First-principles data

LuSi2 [I41/amd] by LDA (VWN) => density of states within about 0.2 eV of the Fermi energy 0.354 states/eV per atom
GaInSc2O6 [R3], -0.75% [11-20] uniaxial strain by DFT (r2SCAN) => average electron effective mass 0.43 m_0
Al4CuNi2 [C2/m] by DFT (r2SCAN) => Debye temperature from elastic wave velocities 455.4 K
CdIr2Sc [Fm-3m], constrained to the ScIr2In lattice by hybrid DFT (HSE06) => calculated Eg 0.0 eV
Na2H4ScO4Cl [P4/nmm] by mBJ => calculated Eg^dir 7.032 eV
B2 AgSc [Pm-3m], +1% biaxial strain in the (001) plane by DFT (r2SCAN) => min. optical phonon freq. at Γ (imag. as negative) 161.9 cm⁻¹
Zn4FeSc2Ge2 [I4/mmm] by DFT (LDA) => magnetic moment per atom 0.2 μ_B/atom
Hf4Ru5Zn [P4/mmm], at 10 GPa by hybrid DFT (HSE06) => average volume per atom 15 Å³ per atom
Pd7W [Fm-3m] by optB88-vdW => density of states within about 0.2 eV of the Fermi energy 1.023 states/eV per atom
SnCdSe2, sheet by DFT (PBEsol) (remark: doubtful) => ionisation energy 5.0 eV
Hf4MoGa [P4/mcc] by DFT (LDA) => density of states within about 0.4 eV of the Fermi energy 0.977 states/eV per atom
Pb2InLa6 [P-62m] by hybrid DFT (HSE06) => calculated Eg 0.0 eV
ZrS [P63mc] by GFN1-xTB (tight binding) => bulk elastic modulus 52 GPa
Gd2C [R-3m], -3% [0001] uniaxial strain, lateral dimensions fixed by PBEsol+U => magnetic moment per atom 5.2 μ_B/atom; vs experiment: unstrained Gd2C (anti-CdCl2-type layered rhombohedral, R-3m): saturation moment per atom 5.2 μB (single crystal, 2 K, vibrating sample magnetometry)
AuSrAs [P-6m2], +1.6% (0001) biaxial strain by DFT (PBEsol) => average volume per atom 25 Å³ per atom
Al5InP2As4 [Cm], constrained to the InAl5P2Sb4 lattice by HSEsol => calculated Eg 1.2 eV
Co2Ca3O6 [R-3c] by MACE-MPA-0 (machine-learned potential) => average volume per atom 12 Å³ per atom
AgPd5Se [P4/mmm] by DFT (r2SCAN) => a-axis lattice constant 4.001 Å, lattice constant c 7.082 Å, crystallographic density Dx 10.53 g/cm³, average nearest-neighbor distance 2.612 Å
Mn6CN2 [P-31m], at a pressure of 10 GPa by hybrid DFT (HSE06) => magnetic moment per atom 2.2 μ_B/atom
Rb2SbSeCl5 [I4mm], shear strain of +3.38% between the [110] and [001] directions by BEEF-vdW => energy difference ΔE with respect to the unstrained lattice 0.853 meV/atom, τ 0.246 GPa
TaNbPt [Fmmm] by DFT (r2SCAN) => formation energy per atom -0.5 eV atom⁻¹
C2H10N2OSe3W [P21/c] by MN12-SX => calculated Eg 2.9 eV
NiIrSi [P4/nmm], at a pressure of 1.5 GPa by DFT (r2SCAN) => density of states within about 0.2 eV of the Fermi energy 0.762 states/eV per atom
MgGaZn2 [Pmma] by DFT (r2SCAN) => maximum distance from Mg to its first-shell neighbors 3.085 Å